Computed values

We ran r2SCAN meta-GGA on SrY2Se3 (P-3m1) and found that its total magnetic moment per atom is 0.00 μB/atom.

We ran HSEsol on In8As8SeS31 (P1) and found that its calculated band gap including spin-orbit coupling is 2.84 eV, its density is 3.52 g cm⁻³ and its formation energy ΔE_cp relative to the most competing phases is 76 meV per atom.

We ran r2SCAN meta-GGA on orthorhombic YSeCl (Pmmn) and found that its bulk modulus is 21 GPa.

When MnI2 (P-3m1) is measured, the band gap is 4.4 eV (film, 1 layer, scanning tunnelling microscopy and spectroscopy). We ran HSE06 hybrid DFT on MnI2 (P-3m1) and found that its calculated energy band gap is 3.63 eV.

When tetragonal MnFeAl4 (P4/mmm) is calculated with r2SCAN meta-GGA, the root mean square Fermi velocity is 3.94 10⁵ m/s, the unscreened plasma frequency along a is 3.12 eV, the plasma frequency ω_p along b is 3.12 eV and the plasma frequency ω_p along c is 0.50 eV.

We ran r2SCAN meta-GGA on a (210) slab of orthorhombic NbNiP (Pnma) (non-spin-polarized) and found that its vacuum work function is 4.44 eV.

We ran a search for hops corrected in HSE06 (with a learned potential, which alone relaxed some or all structures) on orthorhombic Ga3SiCN3 (Pmn21) (ion: Cu, by: interstitial, directions: 1) and found that its HSE06 migration barrier of interstitial Cu along the lowest-energy path is 0.928 eV.

We ran r2SCAN meta-GGA on Mg4Al6O12Te (I-43m) and found that its density is 2.93 g cm⁻³, its formation energy ΔE_cp relative to the most competing phases is 33 meV per atom and its cohesive energy E_c is 5.85 eV/atom.

When orthorhombic Ca3AlAs3 (Pnma) is calculated with r2SCAN meta-GGA, the shear modulus is 33 GPa and the Young's modulus is 81 GPa.

When hexagonal sodium ditelluride (P63/mmc) is calculated with r²SCAN+rVV10, the cell volume per atom is 31.3 Å^3/atom.

We ran r2SCAN meta-GGA on orthorhombic LaPd5Si3 (Cmcm) and found that its E_form is -0.81 eV/atom.

We ran r²SCAN+rVV10 on the (11-1) surface of α-AgSbS2 (C2/c) and found that its surface formation energy is 0.45 J m⁻².

We ran r2SCAN meta-GGA on rhombohedral Na2UTiO6 (R3) and found that its energy of the self-trapped electron level below the conduction band edge is 1.66 eV and its self-trapping energy of the electron polaron is 0.84 eV.

We ran a search for surface states (r²SCAN+rVV10) on rhombohedral TlPrS2 (R-3m) (remark: 4f levels left out) and found that its calculated extent of unoccupied surface states into the band gap is 0.00 eV, its calculated in-gap extent of occupied surface states above the bulk VBM is 0.00 eV and its calculated energy range of the band gap covered by surface states is 0.00 eV.

We ran HSE06 hybrid DFT on rhombohedral ZnGaSbTe (R3m) and found that its calculated minimum direct energy gap is 1.30 eV and its calculated band gap including spin-orbit coupling is 1.04 eV.

We ran an optimally tuned hybrid (PBE-based) on chalcopyrite cadmium tin phosphide and found that its tuned short-range Hartree–Fock exchange fraction is 20.2 % and its quadratic spread of the Wannier function used to tune the functional is 3.86 Å².